Simulation summary

Formula; Symmetry; Method; Theoretical minimum vertical gap between the valence and conduction bands [eV]; observed
bronze-phase TiO₂; -; HSE; 4.58; TiO2 (anatase, I41/amd): smallest direct gap = 3.98 eV (experiment quoted from earlier work)
monoclinic NaMgI₃; C2/m; HSE; 4.30; -